{"compound": "RbCsGaF5", "space_group": "Pmmm", "method": "hybrid DFT (HSE06)", "theoretical E_g (direct) [eV]": 7.931}
{"compound": "r-BN", "space_group": "R3m", "method": "hybrid DFT (HSE06)", "theoretical E_g (direct) [eV]": 6.104, "experiment": "BN (hexagonal (layered), P63/mmc): smallest direct gap 6.42 eV (film, 300 K, photocurrent excitation spectroscopy)"}
{"compound": "CaMoN2", "space_group": "P63/mmc", "method": "DFT (r2SCAN)", "remark": "doubtful: the gap is so narrow that the bands may be crossed or inverted", "theoretical E_g (direct) [eV]": 1.154}
{"compound": "ScAgO2", "space_group": "P63/mmc", "system": "at 16 GPa", "method": "GW (G₀W₀@r2SCAN)", "theoretical E_g (direct) [eV]": 3.926}
{"compound": "LaTeBr", "space_group": "P4/nmm", "system": "on the lattice of LaTeCl", "method": "LC-ωPBE", "theoretical E_g (direct) [eV]": 5.258}
{"compound": "HfSn3S6Se2", "space_group": "C2/m", "method": "GW (G₀W₀@r2SCAN)", "theoretical E_g (direct) [eV]": 1.337}
{"compound": "Hg3Zn5S5Se3", "space_group": "P3m1", "system": "-1.2% biaxial strain in the (0001) plane", "method": "SCAN0", "theoretical E_g (direct) [eV]": 1.383}
{"compound": "GaGeP", "space_group": "P3m1", "method": "DFT (r2SCAN)", "theoretical E_g (direct) [eV]": 1.166}
{"compound": "ilmenite-type MgGeO3", "space_group": "R-3", "system": "-0.5% uniaxial strain along [0001]", "method": "hybrid DFT (HSE06)", "theoretical E_g (direct) [eV]": 6.040, "experiment": "unstrained MgGeO3 (Pbca): optical gap 5.68 eV (polycrystal, 295 K, diffuse reflectance)"}
{"compound": "Cu2HgTiSe4", "space_group": "I-42m", "method": "hybrid DFT (HSE06)", "theoretical E_g (direct) [eV]": 1.207, "hole effective mass (harmonic mean over directions) [m_e]": 0.567}
{"compound": "MgAgGaSe2S", "space_group": "P1", "method": "DFT (r2SCAN)", "theoretical E_g (direct) [eV]": 1.107}
{"compound": "Ba2PdO4", "space_group": "Cmmm", "method": "HSE12s", "theoretical E_g (direct) [eV]": 2.187}
{"compound": "SnMgSSe", "space_group": "P-4m2", "method": "GW (G₀W₀@r2SCAN)", "theoretical E_g (direct) [eV]": 1.147}
{"compound": "Sc3GaN4", "space_group": "Cmmm", "system": "-1.5% biaxial strain in the (010) plane, other dimensions held", "method": "hybrid DFT (HSE06)", "theoretical E_g (direct) [eV]": 1.537}
{"compound": "Al3NPAs", "space_group": "Imm2", "system": "-0.5% uniaxial strain along [010]", "method": "r2SCAN0", "theoretical E_g (direct) [eV]": 2.129}
{"compound": "Mg3Pb2HgS6", "space_group": "P3m1", "method": "r2SCAN+rVV10", "theoretical E_g (direct) [eV]": 1.743}